DFT results

| compound | space group | system | measured | method | atomic volume [Å³ per atom] |
|---|---|---|---|---|---|
| TaSbO5 | Amm2, orthorhombic | - | - | PET-OMAD-S (machine-learned potential) | 13.8 |
| Al2PAs | Pm | +1.6% uniaxial strain along [010] | - | DFT (PBE) | 22.3 |
| cubic perovskite strontium hafnate | - | at 12 GPa | - | DFT (r2SCAN) | 13.1 |
| YLuSi2O7 | C2, monoclinic | +1.5% uniaxial strain along [010] | - | MACE-MPA-0 (machine-learned potential) | 13.1 |
| Ni3Cu4Al5 | Cmm2, orthorhombic | - | - | EAM (force field) | 14.4 |
| bcc indium | - | at 1 GPa | In (I4/mmm) at ambient pressure: volume 25.49 Å³/atom (diffraction) | vdW-DF2 | 32.8 |
| BiPSeTe2 | R3m, rhombohedral | - | - | PET-OMat-S+D3(BJ) (machine-learned potential) | 27.2 |
| Cs4PbSnSe6 | Cm, monoclinic | - | - | PET-OMat-S (machine-learned potential) | 43.6 |
| ZnHfO3 | R3c, rhombohedral | - | - | DFT (PBEsol) | 11.5 |
| AlB2N3 | Cm, monoclinic | - | - | DFT-LDA | 8.7 |
| HfTiS4 | P-4m2 | at 16 GPa | - | PET-MAD-S 1.6 (machine-learned potential) | 17.1 |
| Cd2MnZnTe4 | Cm | +1% uniaxial strain along [100] | - | DFT (PBE) | 33.9 |
| Li2GeTeO6 | R3, rhombohedral | -0.5% biaxial strain in the (11-20) plane | - | PET-OMat-S (machine-learned potential) | 9.7 |
| alpha-Si3N4 | P31c | - | volume 10.49 Å³/atom (diffraction) | PET-OMat-S (machine-learned potential) | 10.7 |
| beta-gallium(III) oxide | - | - | volume 10.44 Å³/atom (273 K, diffraction) | DFT (PBE) | 11.0 |
| CsCl-type NiMn | - | at 10 GPa | NiMn (P4/mmm) at ambient pressure: volume 11.89 Å³/atom (diffraction) | DFT (PBE) | 11.7 |